{"formula": "AlB3N4", "sg": "Imm2", "case": "at 1 GPa", "xc": "GFN1-xTB (tight binding)", "remark": "doubtful: it relaxed to a cell whose proportions differ from the given one's by over 8%", "conduction-band effective mass [m₀]": 1.33}
{"formula": "WTaTe4", "sg": "P-6m2", "xc": "DFT-LDA", "average DOS within approximately ±0.2 eV of the Fermi level [states/eV per atom]": 0.565}
{"formula": "Sc3InN4", "sg": "R-3m", "case": "+2.4% uniaxial strain along [1-100]", "xc": "DFT (PBE)", "mean transverse strain ε_trans [%]": -0.475}
{"formula": "hexagonal LiI", "xc": "DFT (PBE)", "computed bandgap energy [eV]": 4.37, "experimental value": "LiI (P63mc): optical gap 6.12 eV (film, exciton spectrum)"}
{"formula": "Cr2GaC MAX phase", "sg": "P63/mmc", "case": "+3% uniaxial strain along [1-100], other dimensions held", "xc": "DFT (PBEsol)", "average DOS within approximately ±0.2 eV of the Fermi level [states/eV per atom]": 0.915, "σ (uniaxial, tension positive) [GPa]": 9.429}
{"formula": "Zr2Ni", "sg": "I4/mcm", "case": "at 4.5 GPa", "xc": "DFT (PBEsol)", "average DOS within approximately ±0.2 eV of the Fermi level [states/eV per atom]": 0.984, "melting point [K]": 1411, "experimental value": "Zr2Ni (I4/mcm) at ambient pressure: melting point 1393 K"}
{"formula": "SiHfO4", "sg": "Cmmm", "xc": "GW (G0W0 from PBE)", "computed bandgap energy [eV]": 3.79, "experimental value": "SiHfO4 (amorphous): band gap 6.0 eV"}
{"formula": "orthorhombic perovskite CrLaO3", "case": "opposite spins on successive (010) layers", "xc": "PBEsol+U", "remark": "doubtful: it includes the strain energy of another functional's geometry", "E − E(FM start) [meV per Cr atom]": -14.57}
{"formula": "purple plague (AuAl2)", "sg": "Fm-3m", "case": "at 20 GPa", "xc": "r2SCAN meta-GGA", "average DOS within approximately ±0.2 eV of the Fermi level [states/eV per atom]": 0.271, "average v_F [10⁵ m/s]": 11.41}
{"formula": "ZrAl2BaO6", "sg": "P4/mmm", "xc": "HSE06 hybrid DFT", "computed smallest direct gap [eV]": 3.554}
{"formula": "4H-SiC", "case": "-1.2% biaxial strain parallel to (0001)", "xc": "DFT (PBEsol)", "lattice parameter a [Å]": 3.045, "c-axis lattice parameter [Å]": 10.11, "crystallographic density D_x [g cm⁻³]": 3.283, "⟨d_NN⟩ [Å]": 1.870, "shortest center-to-vertex distance in the Si coordination polyhedron [Å]": 1.869, "distance from Si to its farthest first-shell neighbor [Å]": 1.892, "experimental value": "unstrained SiC (4H, P63mc): a = 3.073, c = 10.115 Å; unstrained SiC (mixed 4H and 6H, P63mc): density 3.21 g/cm³ (ceramic, sintered with 1.5 wt% C added, about 0.6 wt% O in powder)"}
{"formula": "Ga3Al5N8", "sg": "P-4", "xc": "DFT (PBE)", "lattice parameter a [Å]": 4.455, "c-axis lattice parameter [Å]": 8.913, "crystallographic density D_x [g cm⁻³]": 4.282, "⟨d_NN⟩ [Å]": 1.916, "shortest center-to-vertex distance in the Al coordination polyhedron [Å]": 1.901, "distance from Al to its farthest first-shell neighbor [Å]": 1.911}
{"formula": "Al4NiRu", "sg": "I4/mmm", "case": "-0.5% biaxial strain parallel to (001)", "xc": "DFT (PBEsol)", "strain perpendicular to the (001) plane [%]": 0.213}
{"formula": "Sn6SSe5", "sg": "Amm2", "xc": "rev-vdW-DF2", "lattice parameter a [Å]": 12.75, "b [Å]": 4.231, "c-axis lattice parameter [Å]": 11.74, "crystallographic density D_x [g cm⁻³]": 5.970, "⟨d_NN⟩ [Å]": 2.722, "shortest center-to-vertex distance in the Sn coordination polyhedron [Å]": 2.606}
{"formula": "ZnHgI4", "sg": "P-4m2", "xc": "PBE+D3(BJ)", "lattice parameter a [Å]": 4.256, "c-axis lattice parameter [Å]": 12.52, "crystallographic density D_x [g cm⁻³]": 5.666, "⟨d_NN⟩ [Å]": 2.737, "shortest center-to-vertex distance in the Zn coordination polyhedron [Å]": 2.649, "distance from Zn to its farthest first-shell neighbor [Å]": 2.649}
{"formula": "Fe23Y3Gd3", "sg": "R3m", "xc": "PBE+U", "lattice parameter a [Å]": 8.516, "c-axis lattice parameter [Å]": 20.87}
{"formula": "GaAlZr10Si6", "sg": "P-31m", "xc": "PET-MAD-S 1.6 (machine-learned potential)", "elastic stiffness coefficient c44 [GPa]": 70.15, "polycrystalline Poisson's ratio ν (Hill average)": 0.238, "polycrystalline longitudinal sound velocity [km s⁻¹]": 6.133, "shear sound speed (polycrystalline) [km s⁻¹]": 3.594, "Debye temperature derived from elastic moduli [K]": 448.4}
{"formula": "Zn2Cd3S3Se2", "sg": "R3m", "case": "uniaxial [1-100] strain of -1.5%", "xc": "DFT (PBEsol)", "reciprocal of the direction-averaged inverse hole effective mass [m₀]": 0.247, "total energy per atom referenced to zero strain [meV per atom]": 1.089, "σ (uniaxial, tension positive) [GPa]": -0.868}
{"formula": "Al2GaN3", "sg": "P63mc", "xc": "PBE+D3(BJ)", "computed smallest direct gap [eV]": 3.349, "experimental value": "Al2GaN3 (alloy, P63mc): band gap 4.87 eV (film, optical transmittance and reflectance)"}
{"formula": "rutile SnO2", "xc": "DFT (PBEsol)", "lattice parameter a [Å]": 4.769, "c-axis lattice parameter [Å]": 3.212, "crystallographic density D_x [g cm⁻³]": 6.851, "⟨d_NN⟩ [Å]": 2.066, "shortest center-to-vertex distance in the Sn coordination polyhedron [Å]": 2.066, "distance from Sn to its farthest first-shell neighbor [Å]": 2.070, "experimental value": "a = 4.737, c = 3.201 Å (diffraction), density 7 g/cm³ (cassiterite, synthetic)"}
{"formula": "hexagonal diamond (C)", "case": "-2% biaxial strain parallel to (0001)", "xc": "rSCAN", "average volume per atom [Å³/atom]": 5.4, "experimental value": "unstrained C (P63/mmc): volume 5.66 Å³/atom (diffraction)"}
{"formula": "Pd4GeSi", "sg": "P-6m2", "xc": "DFT (PBE)", "average volume per atom [Å³/atom]": 14.9}
{"formula": "ZrGeSi", "sg": "F222", "xc": "MS2", "average DOS within approximately ±0.2 eV of the Fermi level [states/eV per atom]": 0.324}
{"formula": "C5Si7", "sg": "P3m1", "case": "at 1.5 GPa", "xc": "PET-OMAD-S (machine-learned potential)", "average volume per atom [Å³/atom]": 11.5}